formula & symmetry & functional & bandgap calculated with the PBE0 hybrid functional [eV] & expt. \\
\hline
LiInO2 & R-3m & PBE0 & 4.70 & LiInO2 (tetragonal, I41/amd): band gap 4.0 eV (powder, UV-vis diffuse reflectance) \\
ordered Cs$_{0.4}$Rb$_{0.6}$ScO$_2$ & C2/m, monoclinic & PBE0 & 5.02 & - \\